Calculated properties

Formula & Space group & Case & Method & Remark & Ionization potential [eV] & expt. \\
\hline
InGa3As3Sb & Cm & (010) surface, 6.2 Å film & DFT-PBEsol & - & 4.93 & - \\
HfS$_2$ & - & V$_{Hf}^{×}$ in a sheet, simulation box of 36 atoms & revPBE & - & 6.36 & - \\
SnGeSe2 & Pmc21 & sheet, 3 layers & rev-vdW-DF2 & doubtful & 4.95 & - \\
In$_3$PAsSb(100) & Imm2 & t$_{film}$ = 4.4 Å & DFT-PBEsol & - & 4.78 & - \\
Ge$_3$Si(10$\bar{1}$0) & P6$_3$mc & d$_{slab}$ = 13.9 Å, hydrogen termination & r²SCAN+rVV10 & - & 4.52 & - \\
TiO2-II & Pbcn & (001) surface, 9.8 Å film & DFT (LDA) & - & 7.28 & TiO2 (P42/mnm): ionisation energy = 7.36 eV (single crystal, (001) face, photoelectron spectroscopy) \\
Si$_2$CGe(11$\bar{2}$0) & P3m1 & t$_{film}$ = 3.5 Å & DFT (LDA) & - & 4.97 & - \\
CrTiCl$_6$ & - & ultrathin sheet & DFT-PBEsol & - & 5.17 & - \\